Simulation summary

With DFT (r2SCAN), we obtain for In₃NSb₂ [P3m1, no. 156] a volume of 28.1 Å³ per atom.
Calculations on ZnHfN2 [P3m1] (at 20 GPa) with PET-OMat-S+D3(BJ) (machine-learned potential) yield a volume of 11.0 Å³ per atom.
With optB88-vdW, we obtain for SrO3 [Aea2] a volume of 14.6 Å³ per atom.
Calculations on ordered GaP₀.₅As₀.₅ [R-3m, no. 166] with DFT (PBEsol) yield a volume of 21.6 Å³ per atom.
Calculations on Ba₄Zn₃HgAs₄ [P1, no. 1] with PBE0 yield a volume of 29.2 Å³ per atom.
With DFT (r2SCAN), we obtain for LaAs₂O₄I [P4/mmm, no. 123] a volume of 16.6 Å³ per atom.
Calculations on ordered Si₀.₅Sn₀.₅ [P-6m2, no. 187] (at 1.5 GPa) with SevenNet-0+D3(BJ) (machine-learned potential) yield a volume of 26.2 Å³ per atom.
Calculations on TaRu5Si4 [P4/mmm] with hybrid DFT (HSE06) yield a volume of 12.8 Å³ per atom.
With BEEF-vdW, we obtain for MgSc₂O₄ [Imma, no. 74] a volume of 12.2 Å³ per atom.
Calculations on WV₂Ru₅ [Fmm2, no. 42] with BEEF-vdW yield a volume of 14.2 Å³ per atom.
Calculations on HfZr5N6 [P4/mmm] with DFT (r2SCAN) yield a volume of 12.0 Å³ per atom.
With optB88-vdW, we obtain for SrCa₂Se₃ [P-3m1, no. 164] a volume of 27.7 Å³ per atom.
With DFT (PBEsol), we obtain for RbAlSe₂ [R-3m, no. 166] a volume of 24.7 Å³ per atom.
With SCAN, we obtain for HfNbO₄ [I-4m2, no. 119] (at 4 GPa) a volume of 13.4 Å³ per atom.
Calculations on NiCN2 [R-3m] with hybrid DFT (HSE06) yield a volume of 10.1 Å³ per atom. As measured, NiCN2 (P63/mmc) has a volume of 9.98 Å³/atom (293 K, diffraction).
Calculations on Y₂C [P-3m1, no. 164] with r2SCAN+D3(BJ)-ATM yield a volume of 23.0 Å³ per atom. In the lab, Y2C (R-3m) shows a volume of 22.71 Å³/atom (diffraction).